Calculated properties

Ag₂Cl₄Pd (Cmce)
functional: DFT-r2SCAN
V/N: 23.6 Å^3/atom
lab value: volume 23.43 Å³/atom (diffraction)

F₂Hg (P6₃/mmc)
functional: DFT-PBE
enthalpy of formation: -1.25 eV atom⁻¹
lab value: F2Hg (fluorite (C1), Fm-3m): formation enthalpy -422.6 kJ/mol, or -1.46 eV/atom (298.15 K)

double perovskite AgAuCl₆Cs₂ (I4/mmm)
functional: r2SCAN+rVV10
enthalpy of formation: -1.38 eV atom⁻¹

Mg₂O₆TeTi (P-3)
functional: r2SCAN+rVV10
V/N: 12.4 Å^3/atom